First-principles data

compound; symmetry; theory; remark; top optical phonon [cm-1]; experimental value
MnTe₂; No. 164; LDA; "doubtful; without LO-TO splitting"; 255; MnTe2 (Pa-3): highest zone-centre phonon = 183 cm⁻¹ (single crystal, polarised Raman scattering)
MgY₂CoO₆; No. 148; PBEsol; without LO-TO splitting; 702; -
Y₂Sb; No. 129; PBEsol; without LO-TO splitting; 184; -
Ti₄Nb₂Mo; No. 2; PBEsol; without LO-TO splitting; 237; -
LaIrAl; No. 189; PBEsol; without LO-TO splitting; 322; -
Ti₂Pd₂GaBi; No. 122; PBEsol; without LO-TO splitting; 260; -
Ti₃Rh; No. 63; PBEsol; without LO-TO splitting; 309; -
Al₆AsSb₅; No. 5; PET-MAD-S 1.6 (machine-learned potential); without LO-TO splitting; 345; -
SrCdAsI; No. 166; PET-OMat-S+D3(BJ) (machine-learned potential); without LO-TO splitting; 177; -
Rb2TeO2F4; I4/m; SevenNet-l3i5 (machine-learned potential); without LO-TO splitting; 789; -
KMg₂Cd₂As₃; No. 166; PBEsol; without LO-TO splitting; 331; -
LaRhNiGa₂; No. 129; MACE-MPA-0 (machine-learned potential); without LO-TO splitting; 211; -
ScZr₅Ru₄; No. 123; PET-OMat-S (machine-learned potential); without LO-TO splitting; 258; -
InBiO₄; No. 65; MACE-MPA-0 (machine-learned potential); without LO-TO splitting; 595; -
TiNbNi₂Zn₂; No. 164; PBEsol; without LO-TO splitting; 318; -
V₂MoMn; No. 216; SevenNet-0 (machine-learned potential); without LO-TO splitting; 174; -
Ta₄SiSe₈; No. 216; PBEsol; without LO-TO splitting; 323; -
PtNi₄CuAl₄; No. 38; PBEsol; without LO-TO splitting; 372; -
LaNi₄Si₂; No. 140; PET-OMat-S (machine-learned potential); without LO-TO splitting; 435; -
AgCd₂GaS₄; No. 121; PET-OMAD-S (machine-learned potential); without LO-TO splitting; 332; -
Mg₂Rh₆C; No. 225; PBEsol; without LO-TO splitting; 603; -
Ti₂MoAu; No. 225; EAM (force field); without LO-TO splitting; 210; -
LaRh₂P₂; No. 139; PBEsol; without LO-TO splitting; 391; -
Cu2In2Sb; C2/m; PBEsol; without LO-TO splitting; 214; -
ScRhCoIn; No. 216; SevenNet-0 (machine-learned potential); without LO-TO splitting; 168; -
Rb₂AuCuTe₂; No. 12; PET-OMAD-S (machine-learned potential); without LO-TO splitting; 273; -
HfNbInC; P-3m1; PBEsol; without LO-TO splitting; 632; -
Al₂BiSbO₈; No. 65; MACE-MPA-0 (machine-learned potential); without LO-TO splitting; 711; -
ZrCo₂Ni₄; No. 139; EAM (force field); without LO-TO splitting; 402; -
TiTaW; No. 156; EAM (force field); without LO-TO splitting; 268; -
Ba₂IrO₆; No. 225; PBEsol; without LO-TO splitting; 736; -
CoPt₂Ni₃; No. 156; r²SCAN; without LO-TO splitting; 263; -